SnZrS2Se2 [Pm, No. 6], isolated sheet, 3L by PBE+D3(BJ) -> density of states within about 0.2 eV of the Fermi energy 0.170 states/eV per atom
Hf2CuAl3 [Cm] by DFT (PBEsol) -> density of states within about 0.4 eV of the Fermi energy 0.386 states/eV per atom
Hf2PbBaO6 [Amm2, No. 38] by revPBE -> computed VBM–CBM gap 3.70 eV
ZnCdSeTe [R3m, No. 160], (11-20)-oriented surface, 6.6 Å thick layer by HSE06@PBE -> computed VBM–CBM gap 2.26 eV
Zr2HfCN2 [P3m1, No. 156], neutral Hf vacancy, 24-atom supercell by r2SCAN meta-GGA -> density of states within about 0.4 eV of the Fermi energy 0.177 states/eV per atom
α-quartz silica, (0001)-oriented surface, 11.0 Å thick layer by DFT (PBE) -> surface energy per unit area 2.22 J/m^2 [experiment: SiO2 (quartz, P3121): mean surface energy 0.78 J/m² (powder)]
Ta3Sb [Pm-3n] by DFT (PBE) -> density of states within about 0.4 eV of the Fermi energy 0.474 states/eV per atom
C14 Fe2Sc by r2SCAN meta-GGA -> density of states within about 0.4 eV of the Fermi energy 0.618 states/eV per atom, spin polarization near the Fermi level -24.49 %, highest spin magnetic moment among all atomic sites 2.205 μB
CaMn5S6 [C2/m], (100) surface, 11.1 Å film by DFT (PBE) (remark: not the ground state) -> net magnetic moment μ 1.99 μB per atom
Pd5Ca [P6/mmm, No. 191], Au replacing Pd (8-fold site), sublattice concentration 1/30 by MACE-MPA-0 (machine-learned potential) -> substitution energy E_sub -0.30 eV
wurtzite gallium phosphide, neutral P vacancy, 36-atom supercell, Ga-rich conditions by PET-OMat-S (machine-learned potential) -> formation energy 2.30 eV
MnCd4S5 [Cm, No. 8], neutral Cd vacancy (site 4 of 4), 30-atom supercell by r2SCAN+rVV10 (remark: doubtful: the moment doesn't fit the electron count, so bands are partly filled on this k-mesh) -> computed maximum bandgap in the neighbourhood of the Fermi energy 1.119 eV, computed HOMO-LUMO energy gap ΔE_HL 0.000 eV
PbS [P63mc], (11-20) surface, 8.2 Å film by HSE06@PBE -> E_vac − E_VBM 5.00 eV [experiment: PbS (Fm-3m): ionisation energy 5 eV (photoemission threshold)]
SrCuSb [P63/mmc] by r2SCAN meta-GGA -> unit-cell parameter a 4.514 Å, lattice parameter c 8.899 Å [experiment: a = 4.527, c = 8.749 Å (295 K, powder XRD)]
rock-salt SnSe [Fm-3m], (001) surface, 6.0 Å film by DFT (PBEsol) -> E_vac − E_VBM 4.25 eV [experiment: SnSe (orthorhombic (GeS-type, Pnma)): ionisation energy 4.92 eV ((100) face, XPS secondary cut-off)]
Ge2TiSiN4O2 [P1, No. 1] by SevenNet-0 (machine-learned potential) -> E_form -1.17 eV atom⁻¹